{"formula": "spinel CdRh₂O₄", "case": "cell parameters taken from ZnRh₂O₄", "xc": "DFT-r2SCAN", "relative permittivity εr (electronic contribution, averaged over directions)": 7.230, "directionally averaged long-wavelength refractive index": 2.689, "ne − no": 0.000}
{"formula": "tetragonal BaTiO3", "sg": "P4mm", "case": "+1.5% biaxial strain in the (100) plane", "xc": "DFT-PBE", "relative permittivity εr (electronic contribution, averaged over directions)": 6.029, "directionally averaged long-wavelength refractive index": 2.455, "experimental value": "unstrained BaTiO3 (P4mm): electronic permittivity = 5.8 (from n squared); unstrained BaTiO3 (perovskite, P4mm): refractive index = 2.4"}
{"formula": "P-AuBr", "case": "(001) plane strained biaxially by +1.6%", "xc": "DFT (LDA)", "relative permittivity εr (electronic contribution, averaged over directions)": 6.399, "directionally averaged long-wavelength refractive index": 2.530}
{"formula": "wurtzite SiC", "xc": "DFT-r2SCAN", "relative permittivity εr (electronic contribution, averaged over directions)": 6.587, "directionally averaged long-wavelength refractive index": 2.567, "ne − no": 0.066, "experimental value": "electronic permittivity = 6.84 (along c, long-wavelength limit of Cauchy fit to measured indices), refractive index = 2.6686 (2H, at 500 nm); SiC (phase not stated): size of the birefringence = 0.043 (single crystal, at 589 nm)"}
{"formula": "ZrSiC₂", "sg": "P3m1", "case": "(0001) plane strained biaxially by -0.8%", "xc": "r²SCAN+D3(BJ)-ATM", "remark": "doubtful", "relative permittivity εr (electronic contribution, averaged over directions)": 12.96, "directionally averaged long-wavelength refractive index": 3.600}
{"formula": "SrMgGe", "sg": "F-43m", "xc": "DFT-PBEsol", "remark": "doubtful", "relative permittivity εr (electronic contribution, averaged over directions)": 14.54, "directionally averaged long-wavelength refractive index": 3.812}
{"formula": "InAl3P2As2", "sg": "Pm", "case": "+2.4% biaxial strain in the (001) plane", "xc": "DFT-PBE", "remark": "doubtful", "relative permittivity εr (electronic contribution, averaged over directions)": 10.05, "directionally averaged long-wavelength refractive index": 3.170}
{"formula": "AgCd₂CCl", "sg": "Imma", "case": "chemically ordered, Ima2", "xc": "DFT-PBE", "remark": "doubtful", "relative permittivity εr (electronic contribution, averaged over directions)": 8.762, "directionally averaged long-wavelength refractive index": 2.960}
{"formula": "zinc-blende ZnS", "case": "P = 6 GPa", "xc": "DFT-PBE", "relative permittivity εr (electronic contribution, averaged over directions)": 5.964, "directionally averaged long-wavelength refractive index": 2.442, "ne − no": 0.000, "experimental value": "ZnS (wurtzite, P63mc) at ambient pressure: size of the birefringence = 0.02; ZnS (zincblende, F-43m) at ambient pressure: electronic permittivity = 5; ZnS (β, cubic, F-43m) at ambient pressure: refractive index = 2.368 (single crystal, at 589 nm)"}
{"formula": "barium zirconium lead oxide (Ba₂ZrPbO₆)", "sg": "Fm3̄m", "case": "P = 5 GPa", "xc": "DFT-PBEsol", "relative permittivity εr (electronic contribution, averaged over directions)": 5.087, "directionally averaged long-wavelength refractive index": 2.256, "ne − no": 0.000}
{"formula": "Cd₂SSe", "sg": "R3m", "xc": "DFT-PBEsol", "remark": "doubtful", "relative permittivity εr (electronic contribution, averaged over directions)": 7.544, "directionally averaged long-wavelength refractive index": 2.747, "experimental value": "Cd2SSe (alloy, P63mc): refractive index = 2.35 (film, transmission)"}
{"formula": "cesium lead chloride (CsPbCl₃)", "sg": "R3m", "xc": "DFT-PBEsol", "remark": "doubtful", "relative permittivity εr (electronic contribution, averaged over directions)": 4.246, "directionally averaged long-wavelength refractive index": 2.061}
{"formula": "wurtzite MgO", "sg": "P63mc", "case": "+1.6% uniaxial strain along [11-20]", "xc": "DFT (LDA)", "relative permittivity εr (electronic contribution, averaged over directions)": 3.051, "experimental value": "unstrained MgO (rocksalt, Fm-3m): electronic permittivity = 2.95 (single crystal, 295 K, infrared reflectance)"}
{"formula": "wurtzite GaN", "sg": "P63mc", "case": "at 12 GPa", "xc": "PBE+D3(BJ)", "relative permittivity εr (electronic contribution, averaged over directions)": 5.543, "directionally averaged long-wavelength refractive index": 2.354, "ne − no": 0.038, "experimental value": "GaN (hexagonal, P63mc) at ambient pressure: refractive index = 2.4; GaN (wurtzite, P63mc) at ambient pressure: electronic permittivity = 5.4"}
{"formula": "mercury selenide (HgSe)", "sg": "P3₂21", "xc": "DFT-PBE", "remark": "doubtful", "relative permittivity εr (electronic contribution, averaged over directions)": 8.918, "directionally averaged long-wavelength refractive index": 2.986, "experimental value": "HgSe (F-43m): electronic permittivity = 12.2, refractive index = 3.46 (at 589 nm)"}
{"formula": "magnesium zinc oxide (MgZn₂O₃)", "sg": "P3m1", "xc": "DFT-PBEsol", "remark": "doubtful", "relative permittivity εr (electronic contribution, averaged over directions)": 4.298, "directionally averaged long-wavelength refractive index": 2.073}
{"formula": "cubic KTaO₃", "xc": "DFT-PBEsol", "relative permittivity εr (electronic contribution, averaged over directions)": 5.530, "directionally averaged long-wavelength refractive index": 2.352, "ne − no": 0.000, "experimental value": "electronic permittivity = 4.592, refractive index = 2.24 (cubic perovskite, single crystal, paraelectric phase)"}
{"formula": "Na2PtH6", "sg": "Fm-3m", "xc": "RPBE", "relative permittivity εr (electronic contribution, averaged over directions)": 3.234, "directionally averaged long-wavelength refractive index": 1.798, "ne − no": 0.000}
{"formula": "BSb", "sg": "F4̄3m", "xc": "DFT (LDA)", "relative permittivity εr (electronic contribution, averaged over directions)": 11.00, "directionally averaged long-wavelength refractive index": 3.316, "ne − no": 0.000}
{"formula": "zinc-blende CdS", "case": "(001) plane strained biaxially by +3%, remaining dimensions unchanged", "xc": "PBE+D4", "remark": "doubtful", "relative permittivity εr (electronic contribution, averaged over directions)": 6.447, "directionally averaged long-wavelength refractive index": 2.539, "experimental value": "unstrained CdS (hawleyite, F-43m): refractive index = 2.5 (at 589 nm); unstrained CdS (zincblende, F-43m): electronic permittivity = 5.27"}
{"formula": "Mg₂AsI", "sg": "R3m", "xc": "PBE+D3(BJ)", "remark": "doubtful", "relative permittivity εr (electronic contribution, averaged over directions)": 6.228}
{"formula": "gallium aluminum arsenide (GaAl₃As₄)", "sg": "Cm", "case": "[001], [010] shear strain component = +3%", "xc": "DFT (LDA)", "remark": "doubtful", "relative permittivity εr (electronic contribution, averaged over directions)": 10.37, "directionally averaged long-wavelength refractive index": 3.220, "experimental value": "Al0.75Ga0.25As (alloy, F-43m): refractive index = 3.027 (film, at 1550 nm, m-line grating coupling)"}
{"formula": "half-Heusler HfPtGe", "sg": "F4̄3m", "xc": "DFT (LDA)", "remark": "doubtful", "relative permittivity εr (electronic contribution, averaged over directions)": 18.25, "directionally averaged long-wavelength refractive index": 4.271}
{"formula": "hexagonal LiI", "xc": "DFT (LDA)", "relative permittivity εr (electronic contribution, averaged over directions)": 3.211, "directionally averaged long-wavelength refractive index": 1.792, "ne − no": 0.011, "experimental value": "LiI (NaCl type, Fm-3m): refractive index = 1.955 (at 589 nm, 291 K); LiI (phase not stated): electronic permittivity = 3.8 (from n squared)"}
{"formula": "gallium phosphide (GaP)", "sg": "R3̄m", "case": "(101̄0) plane strained biaxially by -0.8%", "xc": "DFT-PBE", "remark": "doubtful", "relative permittivity εr (electronic contribution, averaged over directions)": 12.47, "directionally averaged long-wavelength refractive index": 3.532, "experimental value": "unstrained GaP (F-43m): electronic permittivity = 9.08, refractive index = 3.31"}
{"formula": "alpha-Si₃N₄", "case": "(0001) plane strained biaxially by -2.4%", "xc": "DFT-r2SCAN", "relative permittivity εr (electronic contribution, averaged over directions)": 4.010, "experimental value": "unstrained Si3N4 (P63/m): electronic permittivity = 4"}
{"formula": "HfTiO4", "sg": "I-4m2", "case": "at 5 GPa", "xc": "DFT-PBE", "relative permittivity εr (electronic contribution, averaged over directions)": 5.369, "directionally averaged long-wavelength refractive index": 2.317, "ne − no": -0.151, "experimental value": "HfTiO4 (orthorhombic, Pbcn): refractive index = 2.2 (film, at 550 nm, annealed, XPS Hf:Ti 0.38:0.62)"}
{"formula": "lithium arsenide (Li₃As)", "sg": "P6/mmm", "xc": "DFT (LDA)", "remark": "doubtful", "relative permittivity εr (electronic contribution, averaged over directions)": 5.564, "directionally averaged long-wavelength refractive index": 2.359, "experimental value": "Li3As (P63/mmc): refractive index = 2.28 (at 589 nm, only one index listed)"}
{"formula": "barium aluminum tantalum oxide (Ba₂AlTaO₆)", "sg": "P4/mmm", "xc": "DFT (LDA)", "remark": "doubtful", "relative permittivity εr (electronic contribution, averaged over directions)": 4.989}
{"formula": "Na3AgO", "sg": "Pm-3m", "xc": "DFT-PBEsol", "remark": "doubtful", "relative permittivity εr (electronic contribution, averaged over directions)": 8.307, "directionally averaged long-wavelength refractive index": 2.882}
{"formula": "InGaAlN3", "sg": "Imm2", "xc": "DFT-PBEsol", "remark": "doubtful", "relative permittivity εr (electronic contribution, averaged over directions)": 6.350, "directionally averaged long-wavelength refractive index": 2.520}
{"formula": "CdZnSSe", "sg": "Pmm2", "case": "(010) plane strained biaxially by +2%, remaining dimensions unchanged", "xc": "DFT-PBE", "remark": "doubtful", "relative permittivity εr (electronic contribution, averaged over directions)": 7.116, "directionally averaged long-wavelength refractive index": 2.668}